First-principles data

At the AM05 level, neutral Na on the Ba site in NaBaHgBi in No. 216 (cell size N_atoms = 32) shows a theoretical widest gap near the Fermi level of 0.338 eV and a theoretical gap between filled and empty levels of 0.000 eV. At the SOGGA11 level, neutral interstitial O in TaPd6Al in No. 123 (relative to the pure elements, supercell of 32 atoms) shows a formation energy of 0.34 eV. According to optB86b-vdW, Mg2BeCdS4 in No. 160 has a theoretical widest gap near the Fermi level of 2.137 eV and a theoretical gap between filled and empty levels of 2.137 eV. According to DFT-r2SCAN, NaBaIrH6 in No. 216 has a lattice constant a of 7.783 Å. At the r2SCAN+D3(BJ) level, a Rb substitutional on K (8-fold site) in K2As3 in No. 69 (1-in-12 replacement) shows a theoretical widest gap near the Fermi level of 0.628 eV and a theoretical gap between filled and empty levels of 0.628 eV. At the r2SCAN+D3(BJ) level, a Zr substitutional on Ti (site 1 of 2) in ordered Hf0.2Ti0.8Se1.6Te0.4 in No. 164 (1-in-12 replacement) shows a density of states within about 0.4 eV of the Fermi level of 0.361 states/eV per atom. According to r2SCAN+D3(BJ), the neutral F self-interstitial in Ti2CF2 MXene (relative to the pure elements, supercell of 35 atoms) has a formation energy of -2.42 eV. According to MACE-MPA-0 (machine-learned potential), the (110) surface of PdNi2Sn4 in No. 12 (t_film = 7.8 Å) has a surface energy of 0.89 J/m². According to DFT-PBEsol, ScAgSe2 in P-3m1 has a volume of 20.8 Å³ per atom. According to DFT-HSE06, the (100) surface of BaMnFeP2 in I-4m2 (5.7 Å film) (remark: doubtful: it includes the strain energy of another functional's geometry) has a surface energy of 1.01 J/m². According to HSE03, TaWN2 in No. 156 has a theoretical band gap of 0.00 eV. At the AK13 level, a Se substitutional on Cd in wurtzite CdTe (1-in-18 replacement) shows a theoretical widest gap near the Fermi level of 1.567 eV and a theoretical gap between filled and empty levels of 1.567 eV. As measured, CdTe (P63mc) has a band gap of 1.47 eV (film, UV-Vis absorption).